DFT results

Q: What does r2SCAN+D3(BJ) give for Mo3NbS8 in Pmm2?
A: The volume per atom is 18 Å3/atom.

Task: estimate the DFT (PBEsol) result for hcp cadmium (at 4 GPa).
Answer: volume per atom 20 Å3/atom
As measured, Cd (P63/mmc) at ambient pressure has a volume of 21.59 Å³/atom (diffraction).